{"compound": "TiNb2Mo3", "space_group": "Amm2", "method": "PET-MAD-S 1.6 (machine-learned potential)", "mean atomic volume [Å³/atom]": 16.6}
{"compound": "AgLa2Si", "space_group": "P21/m", "method": "TM", "density of states within about 0.4 eV of the Fermi energy [states/eV per atom]": 0.992}
{"compound": "gamma-InSe", "space_group": "R3m", "system": "In-site Al (Al_In) (site 2 of 2), 12.5% Al doping", "method": "HLE17", "calculated width of the largest electronic gap close to E_F [eV]": 1.109, "calculated highest occupied to lowest unoccupied eigenvalue gap [eV]": 1.109, "experiment": "undoped InSe (rhombohedral, R3m): band gap 1.32 eV (indirect)"}
{"compound": "AlInS2", "space_group": "Ima2", "system": "(010) face, 4.5 Å slab", "method": "HSE", "average nearest-neighbor distance [Å]": 2.306, "geometric slab thickness excluding atomic radii [Å]": 2.965, "smallest interatomic separation [Å]": 2.095}
{"compound": "VIr3", "space_group": "Pm-3m", "system": "As substituting for Ir, 4.17% As", "method": "HSE", "density of states within about 0.4 eV of the Fermi energy [states/eV per atom]": 0.409}
{"compound": "Au3Pd2Sn2", "space_group": "C2/m", "system": "(001) face, 7.7 Å slab", "method": "vdW-DF3-opt2", "remark": "doubtful: it includes the strain energy of another functional's geometry", "E_surf [J m⁻²]": 1.07}
{"compound": "BaSrPd2P2", "space_group": "P-3m1", "system": "(11-20) surface, 4.1 Å film", "method": "HISS", "remark": "doubtful: it includes the strain energy of another functional's geometry", "E_surf [J m⁻²]": 0.83}
{"compound": "Cd2S3SeZn2", "space_group": "R3m", "method": "Stillinger-Weber (force field)", "Hill-averaged shear modulus G_H [GPa]": 39.46, "Young's modulus (Voigt–Reuss–Hill average) [GPa]": 99.84, "second-order elastic constant C11 [GPa]": 125.1, "second-order elastic constant C12 [GPa]": 44.16, "second-order elastic constant C13 [GPa]": 41.23, "second-order elastic constant C33 [GPa]": 133.9}
{"compound": "Cu10MgSr", "space_group": "Pmmm", "method": "r²SCAN", "lattice parameter a [Å]": 4.054, "cell parameter along the b axis [Å]": 4.989, "lattice constant c [Å]": 8.648}
{"compound": "Ag3Al5", "space_group": "P4/mmm", "system": "(110) face, 10.1 Å slab", "method": "GGA-PBEsol", "density of states within about 0.2 eV of the Fermi energy [states/eV per atom]": 0.367}
{"compound": "AgPd12Y3", "space_group": "P4/mmm", "system": "neutral vacant Y site (Va_Y) (site 1 of 2), 32-atom cell, chemical potentials of the pure elements", "method": "PET-OMat-S (machine-learned potential)", "E_f [eV]": 4.93}
{"compound": "AsIn4PSb2", "space_group": "P3m1", "system": "(11-20) face, 4.4 Å slab", "method": "r2SCAN+rVV10", "electron affinity χ [eV]": 3.59}
{"compound": "AsSeCl", "space_group": "C2/m", "system": "sheet, 1 layer", "method": "DFT-LDA", "calculated lowest direct bandgap [eV]": 1.344}
{"compound": "IrO4Ru", "space_group": "Cmmm", "system": "O-site Cl (Cl_O) (next to 2 Ir and 1 Ru), 1-in-16 replacement", "method": "r2SCAN+D3(BJ)-ATM", "ΔE_sub [eV]": 2.78}
{"compound": "L10 RhV", "method": "r²SCAN", "lattice parameter a [Å]": 2.714, "lattice constant c [Å]": 3.638, "calculated density [g/cc]": 9.535, "average nearest-neighbor distance [Å]": 2.644, "smallest interatomic separation [Å]": 2.644, "experiment": "a = 2.749, c = 3.595 Å (diffraction)"}
{"compound": "Ge15C", "space_group": "P1", "method": "SCAN", "density of states within about 0.4 eV of the Fermi energy [states/eV per atom]": 0.068}
{"compound": "Bi2K3Na3", "space_group": "P3m1", "system": "K-site Cs (Cs_K) (next to 4 Bi, 1 K and 6 Na), 1-in-12 replacement", "method": "revPBE0+SOC", "remark": "doubtful: the k-mesh, or the interpolation on it, may be too coarse", "calculated width of the largest electronic gap close to E_F [eV]": 0.339, "calculated highest occupied to lowest unoccupied eigenvalue gap [eV]": 0.339}
{"compound": "NbMoCo8Al2", "space_group": "P3m1", "system": "neutral Co vacancy (site 1 of 4), 36-atom cell, from the pure elements", "method": "r2SCAN+rVV10", "remark": "doubtful: it includes the strain energy of another functional's geometry", "E_f [eV]": 1.07}
{"compound": "HfZrGa2", "space_group": "I41md", "system": "(110) surface, 6.8 Å film", "method": "HSE", "calculated VBM–CBM gap [eV]": 0.00}
{"compound": "Cr", "space_group": "Pm-3n", "system": "Al substituting for Cr (12-fold site), 1 in 32", "method": "r²SCAN", "density of states within about 0.4 eV of the Fermi energy [states/eV per atom]": 0.787}
{"compound": "AgF6K", "space_group": "R-3m", "method": "r²SCAN", "calculated VBM–CBM gap [eV]": 1.72}
{"compound": "O2SrZn", "space_group": "Pnma", "system": "(100) face, 14.5 Å slab", "method": "BEEF-vdW", "ionization energy [eV]": 5.27}
{"compound": "BiS2Sc", "space_group": "C2/c", "system": "(010) face, 5.5 Å slab", "method": "AM05", "remark": "doubtful: it includes the strain energy of another functional's geometry", "E_surf [J m⁻²]": 0.61}
{"compound": "Br5ClCsInPb", "space_group": "P1", "method": "GGA-PBEsol", "calculated density [g/cc]": 4.075, "average nearest-neighbor distance [Å]": 2.754, "lattice parameter a [Å]": 7.302, "cell parameter along the b axis [Å]": 7.370, "lattice constant c [Å]": 7.699, "average nearest-neighbor distance for chlorine atoms [Å]": 2.539}
{"compound": "La3InO6", "space_group": "Cmc21", "system": "S substituting for O (site 4 of 4), 1 in 24", "method": "r2SCAN+D3(BJ)-ATM", "remark": "doubtful: it includes the strain energy of another functional's geometry", "ΔE_sub [eV]": 2.40}
{"compound": "Mo2NiRh", "space_group": "I4/mmm", "system": "(100) face, 7.5 Å slab", "method": "rMS-RPBEl", "density of states within about 0.2 eV of the Fermi energy [states/eV per atom]": 0.904}
{"compound": "As2CaCu6", "space_group": "P4/mmm", "system": "neutral vacant As site (Va_As), 36-site supercell", "method": "optPBE-vdW", "density of states within about 0.4 eV of the Fermi energy [states/eV per atom]": 0.311}
{"compound": "orthorhombic CuGeO3", "space_group": "Pmma", "system": "Ge-site Zn (Zn_Ge), 1-in-8 replacement", "method": "rVV10", "remark": "not the ground state", "ΔE_sub [eV]": 1.76}
{"compound": "As3In4P", "space_group": "R-3m", "system": "(10-10) face, 5.7 Å slab", "method": "HSE", "remark": "doubtful: it includes the strain energy of another functional's geometry", "E_surf [J m⁻²]": 0.39}
{"compound": "AlRu3Ta4", "space_group": "P4/mmm", "system": "(110) face, 8.5 Å slab", "method": "GGA-PBEsol", "E_surf [J m⁻²]": 2.27}
{"compound": "CeCl6Cs2", "space_group": "P-3m1", "system": "(0001) face, 6.0 Å slab", "method": "HSE", "ionization energy [eV]": 7.92}
{"compound": "MoW7", "space_group": "R-3m", "system": "Mo-site Ta (Ta_Mo), 1-in-4 replacement", "method": "vdW-DF3-opt1", "remark": "doubtful: it includes the strain energy of another functional's geometry", "ΔE_sub [eV]": -0.51}